Simulation summary

Crystal, Symmetry, Method, Remark, Highest Γ-point phonon frequency [cm-1], experiment
C₂H₅CdN₃O₅S, "P1̄, no. 2", r²SCAN+rVV10, without LO-TO splitting, 3490, -
MgSiO₃, "Pbcn, no. 60", DFT-r2SCAN, without LO-TO splitting, 1159, "MgSiO3 (R-3): highest zone-centre phonon 802 cm⁻¹ (powder, 293 K, Raman spectroscopy)"
Ge₃Sb₄O₁₂, "I4̄3d, no. 220", DFT-r2SCAN, without LO-TO splitting, 849, -
β-Si₃N₄, "P6₃/m, no. 176", DFT-r2SCAN, without LO-TO splitting, 1068, highest zone-centre phonon 1047 cm⁻¹ (Raman)
KAl₃(SO₄)₂(OH)₆, "R3̄m, no. 166", DFT-r2SCAN, without LO-TO splitting, 3662, -
CsFe₂Se₃, "Cmcm, no. 63", r²SCAN+rVV10, without LO-TO splitting, 313, -
Nb₂(PO₄)₃, "C2/c, no. 15", DFT-r2SCAN, without LO-TO splitting, 1112, -
CuGaTeS, "I2₁2₁2₁, no. 24", DFT-r2SCAN, without LO-TO splitting, 302, -
Nd₂Mo₂O₇, "I4₁/a, no. 88", r²SCAN+U, without LO-TO splitting, 697, -
ZnSnP₂O₇, "P1̄, no. 2", DFT-r2SCAN, without LO-TO splitting, 1146, -
MoSiP3O11, R-3c, r²SCAN+U, without LO-TO splitting, 1309, -
Sr₆TeSe₃S₂, "C2/m, no. 12", r²SCAN+rVV10, without LO-TO splitting, 212, -
HfAs2O7, C2/c, DFT-r2SCAN, without LO-TO splitting, 1025, -
hexagonal perovskite CsCdCl₃, -, r²SCAN+rVV10, without LO-TO splitting, 304, -
Cu₂SiSeS₂, "Imm2, no. 44", DFT-r2SCAN, without LO-TO splitting, 542, -
Ca(NH2)2, P21/c, DFT-r2SCAN, without LO-TO splitting, 3488, -
SrB2S4, Cccm, DFT-r2SCAN, without LO-TO splitting, 794, -
Hf6Co23, Fm-3m, DFT-r2SCAN, without LO-TO splitting, 327, -
Ca3Cu2Zn2As4, P-3m1, DFT-r2SCAN, without LO-TO splitting, 247, -
SrCa8Sb6, R-3, r²SCAN+rVV10, without LO-TO splitting, 215, -
Li₅NbO₅, "C2/c, no. 15", DFT-r2SCAN, without LO-TO splitting, 811, -
NiMn(SeO4)2, P-3m1, r²SCAN+U, has imaginary modes; without LO-TO splitting, 964, -
GdScSi, I4/mmm, DFT-r2SCAN, without LO-TO splitting, 281, -
Hf(P₂S₆)₂, "I4₁/a, no. 88", DFT-r2SCAN, without LO-TO splitting, 628, -
Zr₂ON₂, "P1, no. 1", DFT-r2SCAN, without LO-TO splitting, 764, -
Bi₃PtO₇, "C222₁, no. 20", DFT-r2SCAN, has imaginary modes; without LO-TO splitting, 665, -
CsNH2SO3, P21/c, DFT-r2SCAN, without LO-TO splitting, 3431, -
Sr₄MnSn₃O₁₂, "Im3̄m, no. 229", r²SCAN+U, has imaginary modes; without LO-TO splitting, 835, -
CoBr₂·2H₂O, "C2/m, no. 12", r²SCAN+U+rVV10, without LO-TO splitting, 3576, -
Mn₂CoSb, "Imm2, no. 44", DFT-r2SCAN, without LO-TO splitting, 240, -
BaMgCoF₆, "C2/c, no. 15", r²SCAN+U, without LO-TO splitting, 524, -
AsTeSe, "C2/m, no. 12", r²SCAN+rVV10, has imaginary modes; without LO-TO splitting, 276, -